DFT results

| compound | space group | case | theory | result | observed |
|---|---|---|---|---|---|
| monoclinic W4Te5S3 | Cm | - | optB88-vdW | theoretical minimum direct band gap 1.011 eV | - |
| UCd2O5 | C2/c | - | r2SCAN | theoretical minimum direct band gap 2.255 eV | - |
| Sc2H2FBr3 | P3m1 | +4.5% shear strain between [11-20] and [0001] | M06-SX | theoretical minimum direct band gap 4.573 eV | - |
| Cu2ZnSnSe4 | I-42m | +6.75% shear strain between [110] and [001] | HSE06 | theoretical minimum direct band gap 0.517 eV | unstrained Cu2ZnSnSe4 (tetragonal (kesterite or stannite), I-4): band gap = 0.95 eV (300 K, spectroscopic ellipsometry) |
| orthorhombic YWN3 | Pmc2_1 | - | HSE06 | theoretical minimum direct band gap 2.848 eV; 50th-percentile optical transition energy 6.147 eV | - |
| layered perovskite strontium pyroniobate | Cmc2_1 | -3% uniaxial deformation along [100] | HSE06 | theoretical minimum direct band gap 4.774 eV | unstrained Sr2Nb2O7 (layered perovskite, Cmc21): band gap = 3.9 eV |
| rhombohedral Cd2ScBiO6 | R3 | - | r²SCAN0 | theoretical minimum direct band gap 3.758 eV | - |
| rhombohedral Ba2SBr2 | R-3m | lattice fixed to that of Pb2SBr2 | evGW0@r²SCAN | theoretical minimum direct band gap 4.909 eV | - |
| brannerite-type zinc metavanadate | - | -2% uniaxial deformation along [001] | HSE06 | theoretical minimum direct band gap 3.609 eV; reciprocal of the direction-averaged inverse hole effective mass 1.205 m₀ | unstrained ZnV2O6 (C2/m): smallest direct gap = 2.6 eV (powder, diffuse reflectance) |
| wurtzite GaP | P63mc | - | SCAN | theoretical minimum direct band gap 1.700 eV | GaP (P63mc): band gap = 2.19 eV (nanostructure, film, 10 K, photoluminescence excitation) |
| orthorhombic chlorotrifluoromethane | Cmc2_1 | under 4 GPa | HSE06+D3 | theoretical minimum direct band gap 8.810 eV | - |
| monoclinic niobium oxide diiodide | C2/m | lattice fixed to that of NbOBr2 | LDA | theoretical minimum direct band gap 0.625 eV | - |
| orthorhombic C2N2S2Se | Pnma | under 0.5 GPa | GW (G0W0 from HSE06) | theoretical minimum direct band gap 4.812 eV | - |
| K2CaSnO4 | P2/m | - | DD-RSH-CAM | theoretical minimum direct band gap 5.245 eV | - |
| triclinic Pb5GeO8 | P-1 | +2% isotropic strain within the (001) plane | rev-vdW-DF2 | theoretical minimum direct band gap 2.028 eV | - |
| tetragonal BeCu2GeS4 | I-4 | -1.5% biaxial strain parallel to (001), zero out-of-plane strain | HSE06 | theoretical minimum direct band gap 2.654 eV; 50th-percentile optical transition energy 7.129 eV; ΔE vs. the undeformed cell 4.346 meV/atom; ⟨σ_∥⟩ (tension positive) -2.986 GPa | - |